Computed values

HfSiO4 in F-43m, -2.4% uniaxial strain along [111] / PET-OMat-S (machine-learned potential) / volume 23.2 Å³ per atom [observed: unstrained HfSiO4 (I41/amd): volume 10.73 Å³/atom (diffraction)]
GeSiCSn in P3m1, external pressure of 12 GPa / PBE (remark: doubtful: the average over energy may be far from the value at the Fermi level itself, and can even change the other way) / density of states within about 0.4 eV of the Fermi level 0.195 states/eV per atom
silver scandium fluoride (AgScF4) in R-3m / rev-vdW-DF2 / mean electron effective mass 0.63 electron masses
Fe-Pt-Ni compound Fe6PtNi in P4/mmm / LDA / density of states within about 0.2 eV of the Fermi level 1.027 states/eV per atom / spin polarisation near the Fermi level -55.79 % / largest spin moment on one atom 2.653 μB
LiYS2 in R-3m / PBEsol / density 3.388 g/cm³ / mean distance to the nearest neighbour 2.692 Å / lattice constant a 3.862 Å / lattice constant c 18.21 Å / mean distance from the Li site to its 6 nearest neighbours 2.687 Å [observed: a = 3.898, c = 18.56 Å]
Al2SeS in P-3m1 / GW (G0W0@PBE) / calculated band gap 2.12 eV
lithium nickel hydride (Li2NiH4) in I4/mmm / r2SCAN / calculated smallest direct gap 1.150 eV
SnSi2O6 in C222 / SevenNet-0 (machine-learned potential) / volume 16.6 Å³ per atom
chromium titanium zirconium nitride (CrTiZrN3) in P3m1 / MACE-MPA-0 (machine-learned potential) / formation energy -1.29 eV per atom
beta-GaAlO3, +3.6% shear deformation between [010] and [001] / PET-OMAD-S (machine-learned potential) / energy relative to the unstrained cell 2.302 meV/atom / shear stress 2.086 GPa
CuAsF4 in R-3m, on the lattice of CuSbF4 / TPSS (remark: doubtful) / hole mass (harmonic mean over directions) 6.804 m_e
ZrGeO4 (zirconium germanate) in P-42_1m / PBEsol / bulk modulus 212 GPa [observed: ZrGeO4 (I41/a): bulk modulus 238 GPa (high-pressure angle-dispersive powder X-ray diffraction)]
fcc platinum / PBE / volume 15.6 Å³ per atom [observed: volume 15.08 Å³/atom (diffraction)]
copper chromium tin sulfide (CuCrSnS4) in Imma, +3% shear deformation between [100] and [001] / PBEsol / mean distance to the nearest neighbour 2.330 Å / shortest distance from Cr to its first shell of neighbours 2.366 Å / longest distance from Cr to its first shell of neighbours 2.411 Å
Pd-Au-Sn compound Pd3Au3Sn2 in Pmm2, biaxially strained by -1.6% in the (001) plane / PBEsol / density of states within about 0.2 eV of the Fermi level 0.421 states/eV per atom / energy relative to the unstrained cell 2.640 meV/atom / mean in-plane stress, positive in tension -1.331 GPa
magnesium cadmium mercury selenide (Mg2CdHg2Se5) in I-4m2 / LDA / hole mass (harmonic mean over directions) 0.143 m_e / shear modulus (Hill average) 15.24 GPa / Young's modulus (Hill average) 41.82 GPa / elastic constant C11 81.57 GPa / elastic constant C12 35.92 GPa